First-principles data

We ran DFT-PBEsol on a Sb_Se center in chalcopyrite AgGaSe2 (I-42d) (25% Sb) and found that its unit-cell edge length a is 5.976 Å, its unit-cell edge length c is 11.50 Å, its ⟨dNN⟩ (dopant site, 4-fold coordination) is 2.635 Å and its relative change in mean atomic volume is 4.670 %.

We ran DFT-r2SCAN on InGaS3 (R3c) and found that its unit-cell edge length a is 6.386 Å and its unit-cell edge length c is 17.16 Å.

When C substituting for P (next to 2 Al and 2 Ga) in Ga3Al3N4P2 (Cm) (25% C) is calculated with DFT-PBEsol, the unit-cell edge length a is 12.44 Å, the lattice parameter b is 3.237 Å, the unit-cell edge length c is 7.968 Å, the ⟨dNN⟩ (dopant site, 4-fold coordination) is 1.962 Å and the relative change in mean atomic volume is -4.979 %.

When a Pb_Mg center in MgAl4 (P-1) (1 in 7) is calculated with DFT-PBEsol, the unit-cell edge length a is 2.904 Å, the lattice parameter b is 5.057 Å, the unit-cell edge length c is 6.530 Å, the ⟨dNN⟩ (dopant site, 12-fold coordination) is 3.024 Å and the relative change in mean atomic volume is 1.639 %.

We ran DFT-PBEsol on K substituting for Cs in CsLaSi4 (C2221) (25% K) and found that its unit-cell edge length a is 9.203 Å, its lattice parameter b is 9.512 Å, its unit-cell edge length c is 6.440 Å, its ⟨dNN⟩ (dopant site, 20-fold coordination) is 3.672 Å and its relative change in mean atomic volume is -1.453 %.

We ran DFT-PBE on a B_C center in GeSiCSn (P3m1) (11.1% B) and found that its unit-cell edge length a is 3.743 Å, its unit-cell edge length c is 6.290 Å, its average distance from the dopant site to its nearest neighbor is 1.998 Å and its relative change in mean atomic volume is 0.392 %.

We ran DFT-PBE on MoPt2-type VPt2 (Immm) and found that its unit-cell edge length a is 2.741 Å, its lattice parameter b is 3.822 Å, its unit-cell edge length c is 8.416 Å, its ρ_calc is 16.61 g cm⁻³, its mean nearest-neighbour (NN) spacing is 2.704 Å and its minimum nearest-neighbour distance is 2.700 Å. In the lab, VPt2 (Immm) shows a = 2.724 Å (X-ray powder diffraction, on the paper's own axes).

When LiCoF4 (P21/c) is calculated with DFT-PBE (remark: not the ground state), the unit-cell edge length a is 5.529 Å, the lattice parameter b is 4.786 Å and the unit-cell edge length c is 5.635 Å. Measurements on it find a = 5.435, b = 4.653, c = 5.539 Å (170 K, neutron powder diffraction, on the paper's own axes).

We ran DFT-PBE on a F_O center (2-fold site) in Cs2SrV4O12 (P4/mmm) (8.33% F) and found that its unit-cell edge length a is 8.050 Å, its unit-cell edge length c is 5.730 Å, its ⟨dNN⟩ (dopant site, 2-fold coordination) is 1.958 Å and its relative change in mean atomic volume is 1.843 %.

We ran PBE+D3(BJ) on Pt2Se3Te (P3m1) and found that its unit-cell edge length a is 3.849 Å, its unit-cell edge length c is 9.707 Å, its ρ_calc is 10.06 g cm⁻³, its mean nearest-neighbour (NN) spacing is 2.568 Å and its average layer spacing d_avg is 9.707 Å.

We ran DFT-r2SCAN on a Sb_Ge center (site 2 of 2) in CdGeAs2 (Aem2) (25% Sb) and found that its unit-cell edge length a is 8.429 Å, its lattice parameter b is 8.837 Å, its unit-cell edge length c is 11.33 Å, its ⟨dNN⟩ (dopant site, 4-fold coordination) is 2.673 Å and its relative change in mean atomic volume is 3.313 %.

When zincblende AlN is calculated with DFT-PBEsol, the unit-cell edge length a is 4.378 Å. Measurements on it find a = 4.38 Å (zincblende, metastable polytype).

We ran PBE+D3(BJ) on Pt3SSe5 (Cm) and found that its unit-cell edge length a is 11.59 Å, its lattice parameter b is 3.740 Å, its unit-cell edge length c is 8.060 Å, its ρ_calc is 9.634 g cm⁻³, its mean nearest-neighbour (NN) spacing is 2.486 Å and its angle between the a and c axes of the conventional cell is 92.63 degrees.

We ran DFT-PBE on a Hf_Zr center in ZrP2 (Pnma) (1 in 8) and found that its unit-cell edge length a is 6.501 Å, its lattice parameter b is 3.518 Å, its unit-cell edge length c is 8.788 Å, its ⟨dNN⟩ (dopant site, 9-fold coordination) is 2.723 Å and its relative change in mean atomic volume is -0.274 %.

We ran DFT-PBEsol on zinc-blende BP (F-43m) and found that its unit-cell edge length a is 4.521 Å. When BP (F-43m) is measured, a = 4.538 Å (zinc blende, single crystal, 100 K, single-crystal XRD).

When a Br_Se center (site 2 of 3) in ordered CdSe0.75Te0.25 (Cm) (1 in 12) is calculated with DFT-PBEsol, the unit-cell edge length a is 16.26 Å, the lattice parameter b is 4.409 Å, the unit-cell edge length c is 7.624 Å, the ⟨dNN⟩ (dopant site, 4-fold coordination) is 2.883 Å and the relative change in mean atomic volume is 1.888 %.